| Compound | Space group | System | Method | Result | experimental value |
|---|---|---|---|---|---|
| FrCuO2 | Cmcm | - | r2SCAN | static dielectric constant ε_0 7 | - |
| MAX-phase Ta2GaC | - | +2.4% uniaxial strain along [1-100], other dimensions held | r2SCAN | lowest Γ-point phonon frequency excluding acoustic modes (imaginary reported as negative) 61.30 1/cm | - |
| vanadium metal | Fd-3m | - | r2SCAN | crystallographic density D_x 6.220 g/cm³; mean nearest-neighbour distance 2.574 Å; cell parameter a 6.885 Å; mean radius of the first coordination shell around the vanadium site 2.692 Å | V (Im-3m): density = 6.022 g/cm³ (single crystal, 293 K) |
| MgCd3SeTeS2 | Amm2 | - | MACE-MPA-0 (machine-learned potential) | volume per atom 29 Å³/atom | - |
| AgCd2InS4 | I-42m | - | PBE0 | elastic constant C33 71.25 GPa; elastic constant C44 26.24 GPa; ν_VRH 0.360; aggregate compressional wave velocity V_P 4.153 km s⁻¹; polycrystalline shear wave velocity 1.940 km s⁻¹; Debye temperature Θ_D from the average sound velocity 222.1 K | - |
| PdCuSn2 | Fm-3m | - | PET-OMAD-S (machine-learned potential) | elastic constant C11 90.18 GPa; elastic constant C12 96.67 GPa; elastic constant C44 2.23 GPa | - |
| silver thallium iodide (AgTlI2) | I4/mcm | at 2 GPa | HSE06 | cell parameter a 8.212 Å; c lattice constant 7.617 Å; crystallographic density D_x 7.320 g/cm³; mean nearest-neighbour distance 3.033 Å; shortest bond length from Tl to its first coordination sphere 3.557 Å; maximum distance from Tl to its first-shell neighbors 4.106 Å | AgTlI2 (I4/mcm) at ambient pressure: a = 8.35, c = 7.66 Å (300 K, X-ray diffraction) |
| La2GaTe | P4/mmm | - | HISS | lowest Γ-point phonon frequency excluding acoustic modes (imaginary reported as negative) 63.80 1/cm | - |